Calculated properties

* GaAl$_{2}$Sb$_{3}$ (P3m1): r2SCAN meta-GGA E$_{form}$ -0.24 eV/atom
* Sr2IrO4 (P4/mmm), -3% biaxial strain in the (100) plane: GGA-PBEsol average volume per atom 14.9 Å³/atom [expt.: unstrained Sr2IrO4 (I41/acd): volume = 13.89 Å³/atom (diffraction)]
* HfMo$_{2}$N$_{2}$ (Immm): optB88-vdW E$_{form}$ -0.90 eV/atom
* In$_{3}$GaTe$_{4}$, sheet, -0.75% uniaxial strain along the shortest lattice vector: HSE06@PBE ionisation energy 5.73 eV